With HSE06@PBE, we obtain for Hf3ZrSe8 [P2/m] a computed VBM–CBM gap of 0.9 eV.
Calculations on wurtzite cadmium selenide [P6_3mc, #186] with GLLB-SC yield a computed VBM–CBM gap of 1.5 eV. Experimentally, CdSe (P63mc) has a band gap of 1.74 eV (300 K).
Calculations on a tetragonal zirconium silicate(100) slab [I-4m2, #119] (5.6 Å film) with PBEsol yield a computed VBM–CBM gap of 3.2 eV. Measurements on bulk ZrSiO4 (amorphous) find a band gap of 6.0 eV.
With revPBE, we obtain for a cadmium telluride(110) slab (6.9 Å film) a computed VBM–CBM gap of 1.8 eV. In the lab, bulk CdTe (F-43m) shows a band gap of 1.45 eV (bulk).
With r2SCAN, we obtain for orthorhombic Cd4HgTe3Se2 [Imm2, #44] a computed VBM–CBM gap of 0.6 eV.
Calculations on monoclinic Ga2Sc3InN6 [Cm, #8] with AM05 yield a computed VBM–CBM gap of 1.1 eV.
With PBEsol, we obtain for a (110) film of VPtSi (about 8 Å thick (on the ordered crystal's own axes), with Pb for the outermost Si) (remark: doubtful: the gap is so narrow that the bands may be crossed or inverted) a computed VBM–CBM gap of 0.0 eV.
With r2SCAN+rVV10, we obtain for the (001) surface of K [Im-3m] (15.6 Å film) a computed VBM–CBM gap of 0.0 eV. Measurements on bulk K (Im-3m) find a band gap of 0 eV (a metal, no gap).